DFT results

Formula & Symmetry & System & observed & Functional & Remark & Result \\
\hline
BiHfTaMoS$_{6}$ & P6$_{3}$/m, hexagonal & - & - & GGA-PBEsol & - & theoretical minimum direct band gap 0.27 eV \\
ScAlCO & P3m1, trigonal & start: r²SCAN, carriers: electrons & - & G0W0 from r2SCAN & - & G0W0 electron effective mass along the lightest direction 0.40 m_0; G0W0 electron effective mass along the heaviest direction 3.18 m_0; assured electron density-of-states effective mass (G0W0) 2.02 m_0; n-type Fermi surface complexity factor N$_{v}$*K* from G0W0 6.8; assured electron complexity factor (G0W0) 6.8 \\
CsNbO$_{2}$F$_{2}$ & Pc, monoclinic & - & - & GGA-PBEsol & - & ΔH$_{f}$ -2.90 eV per atom \\
Ni$_{3}$Be$_{5}$ & Im$\bar{3}$m, cubic & - & - & r²SCAN & - & volume 8.6 Å³ per atom \\
LiAl$_{2}$F$_{7}$ & C2/c, monoclinic & - & - & r²SCAN & - & ΔH$_{f}$ -3.72 eV per atom \\
MgSiBP$_{3}$ & Cc, monoclinic & (100) surface & - & r²SCAN & may be polar & surface formation energy 0.75 J/m2 \\
ZnAlON & Pmc2$_{1}$, orthorhombic & - & - & r2SCANh & without LO-TO splitting & top zone-centre optical mode 786 cm^-1 \\
Sc$_{20}$Zr$_{7}$N$_{26}$ & R$\bar{3}$m, rhombohedral & - & - & r²SCAN & - & ΔE vs. competing phases 12 meV atom⁻¹; DOS(E$_{F}$) 0.16 per eV per atom \\
CsRb3Ir4Ta4O24 & P312 & - & - & r²SCAN & - & bulk modulus 53 GPa \\
CaTiTeO$_{6}$ & P312, trigonal & (2$\bar{1}$$\bar{1}$2) surface & - & r²SCAN & - & surface formation energy 1.00 J/m2 \\
Li$_{2}$CuTaSe$_{4}$ & P$\bar{4}$2m, tetragonal & temperature: 300 & - & Boltzmann equation in PET-MAD, on a structure that the potential relaxed and DFT didn't & - & mean lattice thermal conductivity κ$_{L}$ at room temperature (BTE, machine learning potential) 3.66 W/m-K; κ$_{L}$ along the highest-κ$_{L}$ direction (BTE, MLIP, 300 K) 6.97 W/m-K; MLIP-BTE phonon thermal conductivity at room temperature, minimised over all directions 2.01 W/m-K; MLIP-based Boltzmann-transport lattice thermal conductivity anisotropy (highest/lowest direction) at room temperature 3.47; directionally averaged lattice thermal conductivity κ$_{L}$ of the isotopically pure crystal at room temperature from the phonon BTE with an ML potential 3.72 W/m-K; average phonon linewidth-to-frequency ratio at room temperature from the Boltzmann transport equation with a machine-learned interatomic potential 2.62 % \\
WRe$_{2}$N & P$\bar{6}$m2, hexagonal & - & - & Meep, on r2SCAN & - & ER of the wire-grid polarizer (WGP) at 365 nm 54.7 dB; WGP transmittance at 365 nm 58 % \\
3R-CuAlO$_{2}$ & - & temperature: 300 & thermal conductivity 3.5 W/(m K) (delafossite, 298 K) & r²SCAN & - & highest principal lattice thermal conductivity (LTC) at room temperature from an r2SCAN phonon BTE calculation 72.42 W/m-K; Tr(κ$_{L}$)/3 of the isotopically pure material at room temperature (BTE, r2SCAN functional) 62.44 W/m-K; relative weight of four-phonon processes in the scattering of heat-conducting phonons at room temperature (r2SCAN Boltzmann transport) 9.9 %; MFP below which phonons contribute 50% of κ$_{lat}$ at room temperature (r²SCAN, BTE) 81.9 nm; lattice thermal conductivity along the c axis at room temperature (BTE, r2SCAN) 72.42 W/m-K \\
Cs$_{2}$SnH$_{2}$F$_{4}$ & I4/mmm, tetragonal & - & - & r2SCAN+rVV10 & - & ΔH$_{f}$ -2.13 eV per atom \\
Be$_{2}$SiO$_{4}$ & Pnma, orthorhombic & - & - & r²SCAN & - & lattice thermal conductivity along the a axis at room temperature from the Boltzmann transport equation with r2SCAN 53.82 W/m-K; b-axis lattice thermal conductivity at room temperature from the Boltzmann transport equation with r2SCAN 56.39 W/m-K; lattice thermal conductivity along the c axis at room temperature (BTE, r2SCAN) 82.82 W/m-K; MFP below which phonons contribute 50% of κ$_{lat}$ at room temperature (r²SCAN, BTE) 131.6 nm; Tr(κ$_{L}$)/3 of the isotopically pure material at room temperature (BTE, r2SCAN functional) 65.41 W/m-K; relative weight of four-phonon processes in the scattering of heat-conducting phonons at room temperature (r2SCAN Boltzmann transport) 2.0 % \\
Hf$_{3}$TiN$_{4}$ & R$\bar{3}$m, rhombohedral & - & - & r²SCAN & - & bulk modulus 277 GPa \\
BeVF4 & Cmcm & - & - & r2SCAN+rVV10 & - & volume 11.1 Å³ per atom \\
VO & Pmmn, orthorhombic & element: V & - & harmonic phonons in HSE06 (as a correction to r2SCAN's, with PBEsol+U's Born charges) & - & wavenumber of the lowest-lying q = 0 optical phonon at the HSE06 level (negative for an unstable mode) 197 cm^-1; highest Γ-point phonon frequency without LO-TO splitting (HSE06) 479 cm^-1; HSE06 frequency of the lowest cell-doubling zone-boundary mode (imaginary modes shown as negative) 137 cm^-1; HSE06 most negative phonon frequency (0 if no imaginary modes) 0 cm^-1; upper limit of the phonon spectrum calculated with HSE06 622 cm^-1; average phonon frequency (HSE06) 350 cm^-1 \\
wurtzite BAs & P63mc & (10-10) surface & - & r2SCAN+rVV10 & - & ionization energy 4.83 eV \\
Rb$_{2}$Tl$_{2}$HgMn$_{5}$Te$_{8}$ & P2$_{1}$2$_{1}$2, orthorhombic & temperature: 300, mass of: Hg, mass: 54.9 & - & Boltzmann equation in r2SCAN+rVV10, with Hg's mass set to 54.9 & without scattering by spins & r2SCAN Boltzmann-transport lattice thermal conductivity κ$_{lat}$ at room temperature, averaged over x, y and z, with the mass of one element artificially changed 0.25 W/m-K; lattice thermal conductivity along the most conductive direction at room temperature (BTE, r2SCAN, atomic mass of one element changed) 0.31 W/m-K; smallest principal component of the lattice thermal conductivity tensor at room temperature from the Boltzmann transport equation with r²SCAN and a modified mass for one element 0.16 W/m-K; lattice thermal conductivity anisotropy κ$_{max}$/κ$_{min}$ at room temperature with one element's mass changed (BTE, r2SCAN) 1.97; κ$_{lat}$ (avg., isotopically pure, 300 K, r2SCAN-BTE, mass of one element modified) 0.25 W/m-K; r2SCAN phonon thermal conductivity in the a direction at room temperature from Boltzmann transport theory with one element's mass artificially altered 0.31 W/m-K \\
AgCd$_{2}$GaSe$_{2}$S$_{2}$ & Cm, monoclinic & - & - & r2SCAN+rVV10 & - & shear modulus μ 15 GPa; Young's modulus (Y) 41 GPa \\
Pb$_{3}$Sn$_{2}$ & Cmcm, orthorhombic & - & - & anisotropic Eliashberg theory in PBEsol & - & T$_{c}$ obtained by solving the anisotropic Eliashberg equations 5.4 K \\
MnP-type WP & Pnma, orthorhombic & - & volume 14.39 Å³/atom (diffraction) & r²SCAN & - & volume 14.5 Å³ per atom \\
LiIn$_{2}$AsS$_{2}$ & I$\bar{4}$m2, tetragonal & (001) surface & - & r²SCAN & - & surface formation energy 0.45 J/m2 \\
Sc3Ti4Ge2N10 & P-3m1 & - & - & phonons alone in PBEsol, at 300 K & - & electron mean free path at room temperature 5.4 nm \\
HgTaS$_{2}$ & P$\bar{6}$m2, hexagonal & gap: HSE06 & - & an index that was given by hand & with an index that was given by hand & mask's best-focus shift between two pitches 7.9 nm; layer thickness d (OD = 3, λ = 193 nm) 66 nm; dense-line contrast of the mask 95.9 %; optical constant n of the film at a wavelength of 193 nm 1.50; extinction coefficient k of the film at 193 nm 1.66 \\
WSbI & P6$_{3}$mc, hexagonal & - & - & r2SCAN+rVV10 & - & density 9.43 g/cm³; ΔE vs. competing phases 580 meV atom⁻¹; cohesive energy 3.80 eV per atom \\
BaCa$_{2}$O$_{3}$ & P$\bar{3}$m1, trigonal & - & - & r²SCAN & - & theoretical minimum direct band gap 3.10 eV \\
AlGe2AsO8 & Immm & - & - & r²SCAN & - & volume 9.1 Å³ per atom \\
Li$_{2}$TiO$_{2}$ & P6$_{3}$/mmc, hexagonal & - & - & r²SCAN & - & density 3.72 g/cm³; ΔE vs. competing phases 107 meV atom⁻¹; cohesive energy 4.94 eV per atom \\
Zn$_{2}$AlHf$_{2}$N$_{5}$ & R3m, rhombohedral & temperature: 300, grain: 20 & - & Boltzmann equation in PET-OMat, on a structure that the potential relaxed and DFT didn't & - & off-diagonal fraction κ$_{OD}$/κ$_{L}$ at room temperature (phonon Boltzmann transport, MLFF) 2.42 %; four-phonon scattering fraction for heat-carrying phonons at room temperature (BTE, MLIP) 10.2 %; phonon mean-free-path at a normalised accumulated thermal conductivity of 0.5 at room temperature (Peierls–Boltzmann equation, ML interatomic potential) 23.1 nm; MLIP lattice thermal conductivity in the a direction at room temperature from the phonon BTE 14.09 W/m-K; MLIP-BTE κ$_{l}$ ∥ b at room temperature 14.09 W/m-K; c-axis lattice thermal conductivity at room temperature from the Boltzmann transport equation with a machine-learned potential 5.02 W/m-K \\
ZrNb$_{9}$ & P4/m, tetragonal & (111) surface & - & r²SCAN & - & work function 3.96 eV \\